{"compound": "lonsdaleite Ge", "system": "-0.5% strain applied along the [11-20] axis", "method": "PET-MAD-S 1.6 (machine-learned potential)", "lowest zone-center optical phonon frequency (negative if imaginary) [1/cm]": 60.76}
{"compound": "WZr2SnTe8", "space_group": "P3m1", "method": "optB88-vdW", "V/N [Å³ per atom]": 31}
{"compound": "Mo2W3HfN6", "space_group": "P-3m1", "method": "SevenNet-0 (machine-learned potential)", "V/N [Å³ per atom]": 10}
{"compound": "GeSi2O6", "space_group": "C2", "system": "(001)-plane biaxial strain: +0.8%", "method": "PBE", "electron effective mass [m₀]": 0.54}
{"compound": "MoReTe4", "space_group": "C2/m", "system": "+2.4% uniaxial strain along [010]", "method": "optB88-vdW", "mean density of states in a window of roughly ±0.4 eV centred on EF [states/eV per atom]": 0.427}
{"compound": "beta-Si3N4", "system": "(11-20)-plane biaxial strain: +0.75%", "method": "PBEsol", "unit-cell edge length a [angstrom]": 7.659, "c [angstrom]": 2.933, "crystal density [g/cm³]": 3.147, "⟨dNN⟩ [angstrom]": 1.740, "minimum distance from Si to its nearest neighbors [angstrom]": 1.736, "largest Si–ligand distance in the first coordination shell [angstrom]": 1.750, "measured": "unstrained Si3N4 (β, P63/m): a = 7.606 Å, density 3200 kg/m³"}
{"compound": "TiLaO3", "space_group": "P3m1", "system": "constrained to the LaScO3 lattice", "method": "PBE", "D(EF) [states/eV per atom]": 0.495, "spin polarization around the Fermi energy [%]": 99.56, "maximum site-projected spin moment [Bohr magnetons]": 0.769, "measured": "unstrained TiLaO3 (Pnma): ordered moment 0.45 μB (for Ti, 10 K, G-type antiferromagnet, powder neutron diffraction)"}
{"compound": "WZ InP", "system": "-1.6% strain applied along the [1-100] axis", "method": "SevenNet-l3i5 (machine-learned potential)", "V/N [Å³ per atom]": 26, "measured": "unstrained InP (F-43m): volume 25.03 Å³/atom (diffraction)"}
{"compound": "VLiF4", "space_group": "I4_1/a", "system": "ISPIN = 1", "method": "PBEsol", "V/N [Å³ per atom]": 10}
{"compound": "MoReS4", "system": "two-dimensional structure, εyy = +1.6%, other strain components zero, y in-plane and ⊥ shortest lattice vector", "method": "PBE+rVV10L", "E_vac − EF [eV]": 4.5}
{"compound": "Ti3NbSi4", "space_group": "Pmmm", "system": "(100)-plane biaxial strain: +1.5%", "method": "PBE", "largest Si–ligand distance in the first coordination shell [angstrom]": 2.971, "relative change in the (100) interplanar spacing [%]": -1.322}
{"compound": "YOI", "space_group": "P4/nmm", "method": "PBE+D3(BJ)", "remark": "without LO-TO splitting", "highest-frequency Γ mode without LO–TO splitting [1/cm]": 507}
{"compound": "Hg3Sn2Se4Te", "space_group": "I4mm", "method": "PBE", "calculated bandgap energy [eV]": 0.0}
{"compound": "ordered Cd0.5Zn0.5S", "space_group": "P-4m2", "method": "PET-OMAD-S (machine-learned potential)", "E_f [eV per atom]": -0.7}
{"compound": "ZrBr2", "system": "two-dimensional structure", "method": "r2SCAN", "VBM depth below vacuum [eV]": 4.5}
{"compound": "In2Sc2YN5", "space_group": "R3m", "system": "(0001)-plane biaxial strain: +2.4%", "method": "LDA", "unit-cell edge length a [angstrom]": 3.335, "c [angstrom]": 38.85, "crystal density [g/cm³]": 6.369, "⟨dNN⟩ [angstrom]": 2.302, "minimum distance from In to its nearest neighbors [angstrom]": 2.321, "largest In–ligand distance in the first coordination shell [angstrom]": 2.347}